Benchmark for C8H10N2O3 (Cc)

Volume: calculated: r²SCAN+D3(BJ) 9.222 Å³/atom; r²SCAN+rVV10 9.08 Å³/atom; LDA 8.437 Å³/atom; rVV10 9.217 Å³/atom | lab: 10.17 Å³/atom (223 K, diffraction)